Compound; Space group; Case; Theory; Remark; Result; experiment
Ti2Ni4AlGa; P4/mmm; -; PBEsol; -; "elastic constant C33 180.7 GPa; elastic constant C44 80.42 GPa; Poisson's ratio (Hill average) 0.366; longitudinal speed of sound in a polycrystal 5.855 km/s; transverse speed of sound in a polycrystal 2.693 km/s; elastic Debye temperature 389.5 K"; -
Hf3Ir4Si4; Immm; -; r2SCAN; -; formation energy -1.03 eV per atom; -
TiW2Mn; P4/nmm; -1.2% biaxial strain in the (001) plane; LAK; -; calculated band gap 0.00 eV; -
Gd3Co2Zn; P4/mmm; -; r2SCAN; -; volume 20.8 Å³ per atom; -
HfTiSi2C4; P3m1; -; PBEsol+DMFT; -; "largest lasting moment of a d shell in the paramagnet 0.000 μB; largest instantaneous moment of a d shell 1.459 μB"; -
ordered WSe1.25Te0.75; Cm; +1.2% strain applied along the [010] axis; r2SCAN+D3(BJ); -; "longest distance from Te to its first shell of neighbours 2.719 Å; mean transverse strain -0.217 %"; -
TiTa; Pmmn; on the lattice of TiMo; PET-OMat-S (machine-learned potential); -; bulk modulus 180 GPa; -
ReNiSn; P-43m; at 20 GPa; LDA; -; calculated band gap 0.00 eV; -
YCuF6; R-3; -; PBEsol; -; lowest optical phonon at the zone centre (negative if imaginary) 111.6 cm⁻¹; -
La3Y2GaO9; P3m1; -; M11; -; calculated band gap 8.23 eV; -
BaAg2MnSe4; I222; -; MS1; doubtful: it includes the strain energy of another functional's geometry; formation energy -0.71 eV per atom; -
chalcopyrite AgAlS2; I-42d; (100) biaxial strain, ε = +2%; HSE06; -; volume 21.6 Å³ per atom; unstrained AgAlS2 (I-42d): volume 20.80 Å³/atom (diffraction)